First-principles data

zinc indium selenide (ZnIn2Se4) in Aem2
functional: GGA-PBEsol
volume: 26.5 Å³ per atom
measured: ZnIn2Se4 (I-4): volume = 26.60 Å³/atom (diffraction)

Zr3Si3N8 in R-3m, +0.5% uniaxial deformation along [11-20]
functional: GGA-PBEsol
mean electron mass: 0.50 electron masses

cubic perovskite AlBiO3 in Pm-3m, at 2.5 GPa
functional: r²SCAN
remark: doubtful
hole mass (harmonic mean over directions): 1.200 m_e

CdIn2SnSb4 in Cm, ε_biax = +1.5% in the (001) plane
functional: r²SCAN
remark: doubtful
density of states within about 0.2 eV of the Fermi level: 0.026 states/eV per atom

InS, sheet, +2.4% biaxial strain in its plane
functional: HSE
theoretical smallest direct gap: 2.553 eV

TaP4 in P4/mmm
functional: rev-vdW-DF2
remark: doubtful
density of states within about 0.4 eV of the Fermi level: 0.355 states/eV per atom

InGaSb2 in P3m1, under uniaxial strain of +3% in the [1-100] direction, other dimensions fixed
functional: GGA-PBE
mean distance to the nearest neighbour: 2.765 Å
shortest distance from In to its first shell of neighbours: 2.847 Å
longest distance from In to its first shell of neighbours: 2.890 Å

Ba3ZrTi2O9 in P4mm
functional: rigid-ion Morse (force field)
remark: doubtful
volume: 13.5 Å³ per atom